Simulation summary

formula, symmetry, case, experimental value, method, remark, result
Al1 In5 P6, Cm, -, -, r2SCAN+D3(BJ), -, hole effective mass (harmonic mean over directions) 0.228 m_0
Mg1 O6 Zn5, R3, -, -, GGA-PBE, -, electron band mass 0.20 m_0
Mo1 N2 W1, Pmm2, +1% isotropic strain within the (010) plane, -, revTPSS, -, density of states N(E) averaged over approximately EF ± 0.2 eV 0.529 states/eV per atom; mean carrier speed at the Fermi energy 5.465 10⁵ m/s; strain-induced change in total energy 3.743 meV per atom; half-trace of the in-plane stress tensor (compression negative) 5.987 GPa
CuPt-ordered Ga2PAs, -, -, -, GFN1-xTB (tight binding), -, volume per atom 23.2 A^3/atom
Ba1 Mn2 O6 Sr1, P-6m2, non-spin-polarized, -, PBEsol+U, doubtful: it includes the strain energy of another functional's geometry, E − EFM (FM-initialized reference) 1905 meV per Mn atom
Co1 Pd1, Pm-3m, -, -, MEAM (force field), -, volume per atom 13.2 A^3/atom
Al1 Ga2 O6 Sc1, P4/mmm, -, -, GGA-PBEsol, -, volume per atom 11.4 A^3/atom
Na2TaNbO6, P4/m, -, -, HSE06@PBE, -, theoretical E_gap 3.77 eV
Cr2 Fe1 S2 Se2, C2/m, +0.8% isotropic strain within the (001) plane, -, GGA-PBE, -, magnetic moment per atom 0.29 μB per atom
Co2 Ge1 Ni2 Pb1, P3m1, under 5 GPa pressure, -, GGA-PBEsol, -, relative change in volume ΔV/V0 -3.133 %
magnesium zirconate, Amm2, -, -, r²SCAN, doubtful: it includes the strain energy of another functional's geometry, enthalpy of formation -3.02 eV atom⁻¹
aluminum nitride, -, -, volume 10.43 Å³/atom (diffraction), MEAM (force field), -, volume per atom 10.4 A^3/atom